DFT results

TaMn4Rh in F-43m, no. 216, Ru on the Rh site, 1 in every 4 substituted by r2SCAN (remark: doubtful: the average over energy may be far from the value at the Fermi level itself, and can even change the other way) => density of states within about 0.4 eV of the Fermi level 1.105 states/eV per atom
CoPt3CuNi3 in C2, no. 5 by r2SCAN => density of states within about 0.4 eV of the Fermi level 0.852 states/eV per atom, spin polarisation near the Fermi level -63.89 %, largest spin moment on one atom 2.212 μB, energy of mixing from CoPt3Ni4 and CoPt3Cu4 in the Imm2 structure 9.276 meV/atom
HfZr5GaBi2 in Amm2 by MS1 => density of states within about 0.4 eV of the Fermi level 0.441 states/eV per atom, energy of mixing from Hf6GaBi2 and Zr6GaBi2 in the P-62m structure -15.70 meV/atom
Ti3Co4Cu in R-3m by LDA => density of states within about 0.4 eV of the Fermi level 0.796 states/eV per atom
Mo6Ni7 in R-3m, no. 166 by HSE06 => density of states within about 0.4 eV of the Fermi level 0.782 states/eV per atom
La2Pd4Ge3As in P4mm, no. 99 by BEEF-vdW => density of states within about 0.4 eV of the Fermi level 0.527 states/eV per atom
Ni in Fm-3m by LDA => density of states within about 0.4 eV of the Fermi level 1.593 states/eV per atom, spin polarisation near the Fermi level -59.93 %, largest spin moment on one atom 0.619 μB; vs expt.: ordered moment = 0.62 μB (for Ni, neutron scattering)
MnRh5Se8 in I-4m2, no. 119, Ir on the Rh site (4-fold site), 1 in every 10 substituted by SCAN+rVV10 (remark: doubtful) => density of states within about 0.4 eV of the Fermi level 0.378 states/eV per atom, spin polarisation near the Fermi level 5.56 %, net spin moment of the cell 4.114 μB, largest spin moment on one atom 3.831 μB